| Crystal | Space group | Functional | Bulk modulus B0 [GPa] | experiment |
|---|---|---|---|---|
| LiLuIn | P63/mmc | DFT-r2SCAN | 51 | - |
| rhombohedral Cu3TeSe3Cl | R3m, No. 160 | r²SCAN+rVV10 | 54 | - |
| rhombohedral Zn4LiAs3 | R-3m, No. 166 | DFT-r2SCAN | 51 | - |
| layered LiFeO2 | R-3m | r²SCAN+U | 131 | LiFeO2 (disordered rock salt, Fm-3m): bulk modulus 152.8 GPa (300 K, synchrotron powder XRD) |
| cubic VMnCs2F6 | Fm-3m, No. 225 | r²SCAN+U | 71 | - |
| CrMn | P4/nmm | DFT-r2SCAN | 90 | - |
| NaReO3 | R-3c | DFT-r2SCAN | 161 | - |
| orthorhombic antimony selenobromide | Pnma, No. 62 | r²SCAN+rVV10 | 22 | - |
| Pb4O(BO3)(PO4) | P21/c | r²SCAN+rVV10 | 58 | - |
| orthorhombic CdCuCsS2 | Cmme, No. 67 | r²SCAN+rVV10 | 27 | - |
| orthorhombic CoWSi | Cmcm, No. 63 | DFT-r2SCAN | 306 | - |
| orthorhombic AlCoNb | Cmcm, No. 63 | DFT-r2SCAN | 173 | - |